At the r2SCAN meta-GGA level, WMoIrPt in Pmmm (remark: without LO-TO splitting) shows a highest-frequency Γ mode without LO–TO splitting of 189 cm⁻¹.
At the MACE-MPA-0 (machine-learned potential) level, BiInO3 in Pna21 shows a formation enthalpy of -1.54 eV atom⁻¹.
According to HSE12, CsLi<sub>2</sub>Sb in Fm-3m has an electron effective mass m* of 0.37 mₑ.
At the DFT-LDA level, CoNi<sub>5</sub> in P-62m (on the lattice of CoPd5) shows a net spin moment of 0.88 μB per atom.
At the DFT-LDA level, AgHfPO<sub>5</sub> in C2/c shows an electron effective mass m* of 0.53 mₑ.
At the r2SCAN meta-GGA level, Mg3Cd2HgTe6 in P3m1 shows a lowest zone-center optical phonon frequency (negative if imaginary) of 17.37 cm⁻¹.
At the r2SCAN meta-GGA level, MgWPt2 in P4/mmm shows an out-of-plane (c-axis) ρλ product of 11.61 10⁻¹⁶ Ω m².
At the PET-OMat-S (machine-learned potential) level, PdCo<sub>8</sub> in I4/mmm shows a Hill-averaged shear modulus G<sub>H</sub> of 88.27 GPa, a Hill-averaged Young's modulus of 226.3 GPa, an elastic stiffness coefficient c<sub>11</sub> of 315.4 GPa, an elastic stiffness coefficient c<sub>12</sub> of 65.40 GPa, an elastic stiffness coefficient c<sub>13</sub> of 138.3 GPa and an elastic stiffness coefficient c<sub>33</sub> of 241.6 GPa.
According to r2SCAN meta-GGA, Mg<sub>6</sub>NbV<sub>2</sub>Pb<sub>3</sub> in C2/m (on the lattice of Mg6Ti2NbPb3) has an average DOS within approximately ±0.4 eV of the Fermi level of 0.399 states/eV per atom, a spin polarisation near the Fermi level of 5.69 % and a maximum site-projected spin moment of 2.747 μB.
At the PET-OMat-S (machine-learned potential) level, Hg<sub>3</sub>STe<sub>2</sub> in P3m1 shows an incompressibility of 36 GPa.
According to DD-r2SCANH, Li<sub>4</sub>RaSb<sub>2</sub> in R-3m has a calculated direct band gap of 1.869 eV.
At the HSE12s level, Au<sub>2</sub>Ag<sub>3</sub> in C2/m shows an atomic volume of 17.7 Å³ per atom.
At the PET-OMat-S (machine-learned potential) level, In4GaAs2Bi3 in R3m shows an elastic stiffness coefficient c<sub>44</sub> of 15.38 GPa, a Poisson's ratio ν<sub>H</sub> in the Hill approximation of 0.298, a polycrystalline longitudinal sound velocity of 3.021 km/s, a shear sound speed (polycrystalline) of 1.619 km/s and a Debye temperature from elastic constants of 165.2 K.
According to r2SCAN+rVV10, Ta<sub>3</sub>NbW<sub>2</sub>Mo<sub>2</sub> in Pmm2 has a calculated energy gap of 0.00 eV.
According to DFT-LDA, PbTiF<sub>6</sub> in Fm-3m has an elastic stiffness coefficient c<sub>44</sub> of 4.95 GPa and a Poisson's ratio ν<sub>H</sub> in the Hill approximation of 0.359.
At the r2SCAN meta-GGA level, hexagonal Mg<sub>3</sub>BN<sub>3</sub> (-3% biaxial strain in the (0001) plane) shows an atomic volume of 11.8 Å³ per atom. In experiments on unstrained Mg3BN3 (P63/mmc), the volume is 12.46 Å³/atom (diffraction).